Calculated properties

r²SCAN predicts that Ta2B (I4/mcm, tetragonal) has a modulus of rigidity (G) of 193.4 GPa and a Young modulus of 465 GPa. r²SCAN predicts that Li3CuS2 (Ibam, orthorhombic) has a volume per atom of 14.7 Å³ per atom. a Pourbaix diagram (r2SCAN+rVV10, with tabulated energies of ions and oxides) gives chalcopyrite AgInSe2 (I-42d, tetragonal) a maximum Pourbaix decomposition energy at pH 13 from −0.7 to 0.7 V of 0.85 eV per atom. r²SCAN gives Na2FeF4 (Pbam, orthorhombic) (remark: the magnetic order is undecided) a largest atom-resolved magnetic moment of 3.40 Bohr magnetons, a μ_0M_s of 0.54 T and a magnetic energy difference ΔE = E_other − EFM (lowest-energy other order) of 0.0 meV per magnetic atom. r²SCAN predicts that Rb3Cd2As2F13 (C2/m, monoclinic) has a volume per atom of 16.9 Å³ per atom. r²SCAN gives Tl2CO3 (Cm, monoclinic) a total magnetic moment per atom of 0.00 μB/atom. r²SCAN gives Sr2HgS3 (C2, monoclinic) a volume per atom of 27.3 Å³ per atom. DD-r2SCANH with spin-orbit coupling gives BaThO3 (R-3c, rhombohedral) a calculated energy band gap of 5.79 eV. r²SCAN predicts that LaGdAl2O6 (Pmn21, orthorhombic) has a total magnetic moment per atom of 0.70 μB/atom. r²SCAN gives RbLi2YF6 (P21/m, monoclinic) an incompressibility of 51 GPa. r²SCAN gives NaTiVO4 (P21/m, monoclinic) an incompressibility of 84 GPa. r2SCANh predicts that ZnBeSe2 (C222) has a total magnetic moment per atom of 0.00 μB/atom. r2SCAN+rVV10 predicts that NbOF3 (P-421m, tetragonal) has a formation energy per atom of -3.23 eV per atom. r2SCAN, on the structure from r2SCAN+rVV10 gives RbLi2CuS2 (I4/mmm, tetragonal) a high-frequency dielectric constant calculated with r2SCAN of 3.83. r2SCAN+D4 gives SbBO3 (Cc) a volumetric mass density of 3.84 g/cm³. r²SCAN gives SrMoO4 (P-4, tetragonal) a modulus of rigidity (G) of 29 GPa and a Young modulus of 77 GPa. In the lab, SrMoO4 (I41/a) shows a shear modulus of 36.37 GPa (298 K, Hill average from single-crystal elastic constants, ultrasonic pulse) and a Young's modulus of 87 GPa. r2SCAN0 predicts that BeH2B2O5 (C2, monoclinic) has a total magnetic moment per atom of 0.00 μB/atom. r2SCAN+rVV10 predicts that YCuZnAs2 (P3m1) has a calculated energy band gap of 0.16 eV. PBE gives CsNaLa3F11 (P1) a volume per atom of 18.2 Å³ per atom. PBEsol predicts that MgRhGe (P4/nmm) has a volumetric mass density of 6.59 g/cm³ and a total DOS at the Fermi energy of 0.41 per eV per atom. r²SCAN gives RbBeF3 (P212121, orthorhombic) a volumetric mass density of 3.14 g/cm³, an energy relative to the most stable decomposition products of -2 meV/atom and a cohesive energy of 4.81 eV per atom. r2SCAN+rVV10 gives Nb9O18I10 (C2/m, monoclinic) a volume per atom of 19.9 Å³ per atom. PBE predicts that PrRh2Ge2 (I4/mmm, tetragonal) has a volume per atom of 18.6 Å³ per atom. As measured, it has a volume of 17.95 Å³/atom (diffraction). r²SCAN gives RbK(BF4)2 (R-3m) an incompressibility of 19 GPa.